Simulation summary

With LDA (VWN), we obtain for Cu2NiRh (space group No. 225) a calculated bandgap of 0.0 eV.
With MACE-MPA-0 (machine-learned potential), we obtain for NiFe2ZnN (space group P4/mmm) a lowest ω_opt(Γ) (< 0 if imaginary) of 91.06 cm^-1.
Calculations on NaO3 (space group No. 4) (at 10 GPa) with optB88-vdW (remark: doubtful: the cells may differ in a second way, such as a distortion that only some of them made, so their differences needn't come from the stated change) yield an average DOS within approximately ±0.2 eV of the Fermi level of 0.593 states/eV per atom.
Calculations on HfRb2F4Cl2 (space group No. 12) with LDA (remark: doubtful) yield a hole effective mass (harmonic mean over directions) of 2.155 m_e.
Calculations on WHf5 (space group No. 123) with HSE06 (remark: without LO-TO splitting) yield a top zone-centre optical mode of 146 cm^-1.
Calculations on LiAu3Y4 (space group No. 123) (+2.4% biaxial strain in the (001) plane, other dimensions held) with PET-OMat-S (machine-learned potential) (remark: without LO-TO splitting) yield a top zone-centre optical mode of 293 cm^-1.
With PBEsol, we obtain for Hf3N4 (space group No. 227) an atomic volume of 13 Å³/atom. Experiment gives Hf3N4 (I-43d) a volume of 10.75 Å³/atom (diffraction).
With PET-OMat-S (machine-learned potential), we obtain for Hg4Zn4S7Se (space group P3m1) (remark: without LO-TO splitting) a top zone-centre optical mode of 313 cm^-1.
With revTPSS, we obtain for Sb3Al3N2As4 (space group No. 156) an average DOS within approximately ±0.4 eV of the Fermi level of 0.341 states/eV per atom.
With PET-MAD-S 1.6 (machine-learned potential), we obtain for ZnAgAu2 (space group No. 123) (at 12 GPa) (remark: without LO-TO splitting) a top zone-centre optical mode of 208 cm^-1.
With HSE06, we obtain for RuTiCN (space group No. 164) an average DOS within approximately ±0.2 eV of the Fermi level of 0.470 states/eV per atom.
With r²SCAN, we obtain for stannite SnCdCu2Se4 (-3.6% biaxial strain in the (100) plane) a strain energy per atom of 12.72 meV atom⁻¹ and an average in-plane stress (tensile positive) of -2.363 GPa.